| Formula | Space group | System | Theory | Remark | Result | experimental value |
|---|---|---|---|---|---|---|
| gamma-TiAl | P4/mmm | -1.5% biaxial strain in the (001) plane | DFT (PBEsol) | - | lattice constant a 2.756 Å; lattice constant c 4.099 Å; density 3.993 g/cm³; average nearest-neighbor distance 2.756 Å; shortest Ti nearest-neighbour distance 2.756 Å; d_max from Ti to its first coordination shell 2.828 Å | TiAl (tetragonal P4/mmm): a = 2.831, c = 4.067 Å (phase in multiphase Ta-doped Ti-Al alloy, XRD Rietveld refinement); unstrained TiAl (γ, P4/mmm): density 3.7 g/cm³ |
| NbRh3 | Pm-3m | - | PET-MAD-S 1.6 (machine-learned potential) | - | average volume per atom 14.5 Å³ per atom | volume 14.43 Å³/atom (diffraction) |
| Nb2BAs | P63/mmc | - | DFT (PBEsol) | - | density 7.750 g/cm³; average nearest-neighbor distance 2.367 Å; lattice constant a 3.347 Å; lattice constant c 11.99 Å; average distance from the B site to its 6 nearest neighbors 2.278 Å | - |
| Mg2SiGeO6 | R3 | - | DFT (LDA) | - | conduction-band effective mass 0.44 m0 | - |
| rock-salt CTa | - | (001) biaxial strain, ε = -0.8% | DFT (r2SCAN) | - | density of electronic states g(E) within roughly 0.2 eV on either side of the Fermi level 0.300 states/eV per atom; average Fermi velocity 10.07 10⁵ m/s; intraband plasma frequency ωp (isotropic average) 8.532 eV; bare in-plane plasma frequency ωp,ab 8.566 eV; Drude ħω_p (c-axis component) 8.464 eV; direction-averaged resistivity scaling figure of merit (ρ0λ) 6.911 10⁻¹⁶ Ω m² | unstrained CTa (Fm-3m): plasma energy 7.9 eV (fit to optical phase data) |
| CaMg2Sb2 | P-3m1 | at 3 GPa | DFT (PBEsol) | - | lattice constant a 4.559 Å; lattice constant c 7.271 Å; density 4.215 g/cm³; average nearest-neighbor distance 2.867 Å; shortest Sb nearest-neighbour distance 2.797 Å; d_max from Sb to its first coordination shell 3.150 Å | CaMg2Sb2 (Al2CaSi2 type, P-3m1) at ambient pressure: a = 4.66, c = 7.58 Å (X-ray diffraction), density 3.95 g/cm³ (direct density measurement) |
| AuZn | Pm-3m | on the lattice of CuZn | DFT (PBEsol) | - | average nearest-neighbor distance 2.519 Å; average distance from the Au site to its 8 nearest neighbors 2.519 Å | - |
| TaHfCN | P4/mmm | - | PBE+SOC | - | density of electronic states g(E) within roughly 0.2 eV on either side of the Fermi level 0.316 states/eV per atom; average Fermi velocity 8.961 10⁵ m/s | - |
| Cu3Au-type Ag3Au | - | in the Ag3In lattice | DFT (PBEsol) | - | average nearest-neighbor distance 2.926 Å; average distance from the Au site to its 12 nearest neighbors 2.926 Å | - |
| B2 CuPd | Pm-3m | uniaxial strain ε = -2% along [110] | DFT (LDA) | doubtful | density of electronic states g(E) within roughly 0.2 eV on either side of the Fermi level 0.710 states/eV per atom | - |
| C3Ti2V | I4/mmm | - | DFT (PBEsol) | - | ρ(300 K) 29.7 uOhm cm | - |
| C2SiZr | P3m1 | (0001) biaxial strain, ε = -3% | DFT (PBEsol) | - | computed smallest valence-to-conduction band gap at the same k-point 0.242 eV | - |
| Au | Fm-3m | - | DFT (PBEsol) | - | elastic stiffness constant C44 35.26 GPa; polycrystalline Poisson's ratio ν (Hill average) 0.435; longitudinal wave velocity of the polycrystalline aggregate 3.285 km/s; vt (polycrystal) 1.111 km/s; Debye temperature from elastic constants 146.4 K | C44 42 GPa (fcc), Poisson's ratio 0.42 (fcc), longitudinal speed of sound 3.24 km/s (polycrystal, 295 K), transverse speed of sound 1200 m/s (293 K, hard-drawn), Debye temperature 175 K (resistivity, electrical conductivity) |
| cristobalite-like BO4P | - | - | PBE+D3(BJ) | doubtful | hole conductivity effective mass (directional harmonic mean) 3.767 m0 | - |
| layered LiO2Rh | R-3m | - | PET-OMAD-S (machine-learned potential) | - | elastic stiffness constant C44 35.20 GPa; polycrystalline Poisson's ratio ν (Hill average) 0.325; longitudinal wave velocity of the polycrystalline aggregate 5.417 km/s; vt (polycrystal) 2.759 km/s; Debye temperature from elastic constants 437.5 K | - |
| ordered AlP0.75As0.25 | R3m | - | GFN1-xTB (tight binding) | - | lowest zone-centre optic mode frequency (negative when imaginary) 55.46 1/cm | - |
| α-B | R-3m | -2% biaxial strain in the (0001) plane | PET-OMat-S (machine-learned potential) | - | average volume per atom 7.0 Å³ per atom | unstrained B (R-3m): volume 7.32 Å³/atom (diffraction) |
| CaAl2Si2-type BaCd2As2 | P-3m1 | - | DFT (PBEsol) | - | formation energy from the elements -0.63 eV atom⁻¹ | - |
| cubic AlP | - | ε = +2.4% along [001], all other strain components zero | PET-OMat-S (machine-learned potential) | - | strain-induced change in total energy 4.795 meV per atom; uniaxial stress (+ tensile, − compressive) 3.012 GPa | - |
| ordered CdS0.5Se0.5 | P3m1 | - | Stillinger-Weber (force field) | - | average volume per atom 26.2 Å³ per atom | - |
| wurtzite OZn | - | pressurized to 4 GPa | DFT (PBE) | - | computed band gap 0.76 eV | OZn (P63mc) at ambient pressure: band gap 3.2 eV (bulk) |
| C15 LuNi2 | - | - | PET-OMAD-S (machine-learned potential) | - | longitudinal wave velocity of the polycrystalline aggregate 4.285 km/s; vt (polycrystal) 2.239 km/s; Debye temperature from elastic constants 308.1 K | LuNi2 (F-43m): Debye temperature 278 K (polycrystal, calorimetric, Cp/T against T² below 4 K) |
| c-AsB | - | (111) biaxial strain, ε = -1.6% | DFT (PBEsol) | - | average volume per atom 13.2 Å³ per atom | unstrained AsB (F-43m): volume 13.63 Å³/atom (diffraction) |
| rock-salt CaSe | - | pressurized to 1 GPa | PET-OMAD-S (machine-learned potential) | - | average volume per atom 24.7 Å³ per atom | - |
| α-BeO | - | pressurized to 6 GPa | DFT (PBEsol) | - | lattice constant a 2.672 Å; lattice constant c 4.340 Å; density 3.095 g/cm³; average nearest-neighbor distance 1.632 Å; shortest O nearest-neighbour distance 1.632 Å; d_max from O to its first coordination shell 1.639 Å | BeO (P63mc) at ambient pressure: a = 2.69 Å, density 3.02 g/cm³ (theoretical density) |
| L12 Al3Hf | Pm-3m | - | DFT (LDA) | - | B0 116 GPa | - |
| Ag3Ga | P-3m1 | - | DFT (PBEsol) | - | average volume per atom 16.5 Å³ per atom | - |
| zinc-blende SZn | - | - | DFT (LDA) | - | average volume per atom 18.4 Å³ per atom | volume 19.09 Å³/atom (diffraction) |
| face-centered cubic Pt | - | (001) biaxial strain, ε = +2.4% | GFN1-xTB (tight binding) | - | average volume per atom 17.3 Å³ per atom | unstrained Pt (Fm-3m): volume 15.09 Å³/atom (diffraction) |
| CNNbTi | P3m1 | in the NbWCN lattice | DFT (PBEsol) | doubtful | ρ(300 K) 87.3 uOhm cm | - |
| cubic Laves phase Al2La | Fd-3m | - | PET-OMAD-S (machine-learned potential) | - | shear modulus (VRH average) 31.59 GPa; Hill-averaged Young's modulus 80.93 GPa; elastic stiffness constant C11 122.2 GPa; elastic stiffness constant C12 31.24 GPa; elastic stiffness constant C44 24.67 GPa; polycrystalline Poisson's ratio ν (Hill average) 0.281 | C11 144 GPa |
| Al3Cu2 | P-3m1 | +2% (0001) biaxial strain, out-of-plane dimension fixed | DFT (PBE) | - | density of electronic states g(E) within roughly 0.2 eV on either side of the Fermi level 0.278 states/eV per atom | - |